rutile (TiO2) ((001)-plane biaxial strain: +0.5%) was studied in PBEsol, where its atomic volume equals 10.4 Å^3/atom. As measured, unstrained TiO2 (P42/mnm) has a volume of 10.41 Å³/atom (diffraction).
V2O2Te [I41md] (at 5 GPa) was studied in PBEsol, where its density of electronic states g(E) within roughly 0.2 eV on either side of the Fermi level equals 0.779 states/eV per atom, its spin polarization around the Fermi energy equals 0.89 % and its maximum local spin moment equals 0.288 μ_B.
Co2Cu2InTl [P-6m2] was studied in PBE, where its E_f equals 0.33 eV per atom.
Within PBEsol, beta-quartz GeO2 [P6222] is found to have an atomic volume of 16.4 Å^3/atom. When GeO2 (P42/mnm) is measured, the volume is 9.26 Å³/atom (diffraction).
CaCdPb [P-62m, hexagonal] was studied in LDA, where its density of electronic states g(E) within roughly 0.2 eV on either side of the Fermi level equals 0.190 states/eV per atom.
NaBr [Pm-3m, cubic] was studied in r2SCAN, where its atomic volume equals 24.8 Å^3/atom. Experiment gives NaBr (Fm-3m) a volume of 26.65 Å³/atom (305 K, diffraction).
Within LDA, B2 NiAl [Pm-3m, cubic] (lattice fixed to that of RuAl) is found to have a ⟨dNN⟩ of 2.558 Å and a ⟨dNN⟩ (Ni site, 8-fold coordination) of 2.558 Å.
Hf4CN2 [I4/mmm, tetragonal] was studied in PBEsol, where its density of electronic states g(E) within roughly 0.2 eV on either side of the Fermi level equals 0.463 states/eV per atom.
Pb2ZrSnO6 [P4mm, tetragonal] (P4mm configuration, 67% heteroatomic pairs) was studied in PBE, where its volumetric mass density equals 8.206 g/cm^3 and its ⟨dNN⟩ equals 2.156 Å.
Within r2SCAN, Mg2CdZn2O5 [R3m, rhombohedral] (+1.5% axial strain in the [0001] direction) is found to have a direction-averaged hole mass mh (harmonic mean) of 0.905 m_0, a strain-induced change in total energy of 1.636 meV per atom and a uniaxial stress σ (positive in tension) of 2.870 GPa.
Within SevenNet-l3i5 (machine-learned potential), α-BiFeO3 (pressure: 7.5 GPa) is found to have an atomic volume of 11.7 Å^3/atom. In the lab, BiFeO3 (R3c) at ambient pressure shows a volume of 12.48 Å³/atom (diffraction).
Mg2ZnO3 [P-3m1, trigonal] ((0001)-plane biaxial strain: -2.4%) was studied in LDA, where its strain-induced change in total energy equals 13.60 meV per atom and its average in-plane stress (σxx + σyy)/2 (tensile > 0) equals -10.21 GPa.